compound, space group, system, measured, method, remark, result
Pb3ZrTi2O9, Cmm2, at p = 2.5 GPa, -, PBE, -, lattice parameter a 5.606 Å; volumetric mass density 7.770 g/cm^3; average nearest-neighbor distance 2.025 Å; maximum distance from Zr to its first-shell neighbors 2.094 Å
K2Sr3La2O7, Immm, -, -, SCAN, -, theoretical band gap 2.5 eV
CoAlO3, R-3, at 6 GPa, -, AM05, doubtful, hole conductivity effective mass (directional harmonic mean) 3.944 m0
Zn2PBr, -, "free-standing 2D crystal, +1.5% uniaxial strain along the shortest lattice vector", -, PET-OMAD-S (machine-learned potential), -, E_strain 1.043 meV/atom; uniaxial stress as force per unit width (positive for tension) 0.725 N/m
MgCdCu2O4, P4mm, -, -, r²SCAN+rVV10, -, formation energy per atom -1.2 eV per atom
rocksalt lead(II) telluride, -, -, volume 33.90 Å³/atom (diffraction), PBEsol, -, V/N 33 A^3/atom
hexagonal-diamond germanium, -, -, "highest zone-centre phonon 299 cm⁻¹ (4-layer polytype, powder, Raman)", PET-MAD-S 1.6 (machine-learned potential), without LO-TO splitting, highest-frequency Γ mode without LO–TO splitting 290 cm-1
ordered Zr0.25Hf0.75O2, Cm, -, -, PW91, -, conduction-band effective mass 0.62 m0
Ba2Cd2BiAsF2, P4mm, "biaxial ε∥ = -0.5%, (001) plane", -, PBE, -, V/N 26 A^3/atom
Mn3Ni3SbP2, P-6, -, -, r2SCAN, -, N(E) within ~0.2 eV of EF 0.561 states/eV per atom; spin polarisation in the vicinity of the Fermi level -15.26 %; highest spin magnetic moment among all atomic sites 3.373 μB
MgZnSe2, P3m1, -, -, PBEsol, -, elastic stiffness constant C13 37.14 GPa; elastic stiffness constant C33 96.31 GPa; elastic stiffness constant C44 15.45 GPa
scandium sesquisulfide (Sc2S3), C2/m, +0.5% uniaxial deformation along [010], -, PBE, -, maximum distance from S to its first-shell neighbors 2.646 Å; average lateral strain -0.108 %
KAgIn2Se4, I-4, -, -, HSEsol, -, theoretical minimum vertical band gap 1.347 eV
PbBr2, Pnma, -2% uniaxial strain along [100], -, r²SCAN+rVV10, -, V/N 35 A^3/atom
Ga2NP, R3m, -1.6% uniaxial deformation along [0001], -, LDA, -, N(E) within ~0.2 eV of EF 0.067 states/eV per atom; E_strain 2.678 meV/atom; uniaxial stress (tension positive) -3.697 GPa
sodium iridate (Na2IrO3), C2/m, -2.4% uniaxial deformation along [010], -, PBEsol, -, V/N 11 A^3/atom
Cu6FeGeS8, F-43m, -, -, PBE, -, N(E) within ~0.4 eV of EF 0.511 states/eV per atom; spin polarisation in the vicinity of the Fermi level 8.40 %; highest spin magnetic moment among all atomic sites 2.596 μB
CuInBr4, R-3m, -, -, MACE-MPA-0 (machine-learned potential), -, elastic stiffness constant C11 7.89 GPa; elastic stiffness constant C12 17.63 GPa; elastic stiffness constant C13 7.98 GPa; elastic stiffness constant C33 8.73 GPa; elastic stiffness constant C44 5.46 GPa
rocksalt silicon carbide, -, -, "SiC (3C, F-43m): bulk modulus 227 GPa (Raman)", PBE, -, compression modulus 247 GPa
corundum V2O3, R-3c, -, formation enthalpy -1219 kJ/mol (298 K), LDA, -, formation energy per atom -2.6 eV per atom
niobium diselenide (NbSe2), -, "free-standing 2D crystal, +3% uniaxial strain along the shortest lattice vector", -, PBE, -, workfunction 4.9 eV
NbTi3C4, R-3m, -, -, MACE-MPA-0 (machine-learned potential), -, V/N 10 A^3/atom
ordered Ge0.5Si0.5O2, F-43m, -, -, B3LYP, -, theoretical band gap 6.5 eV
Pt4GeV, P-6m2, "biaxial ε∥ = +1.2%, (0001) plane", -, r2SCAN, -, total magnetic moment per atom 0.3 Bohr magnetons per atom